| Crystal | Symmetry | Functional | Remark | Result | experimental value |
|---|---|---|---|---|---|
| Ca3GeN3 | R-3 | HSE06 | - | a-axis length 9.181 Å; c lattice constant 9.290 Å | a = 9.208, c = 9.268 Å (powder X-ray diffraction) |
| SnGeS3 | P21/c, No. 14 | r2SCAN-L | doubtful: it includes the strain energy of another functional's geometry | ΔE_f -0.46 eV atom⁻¹ | - |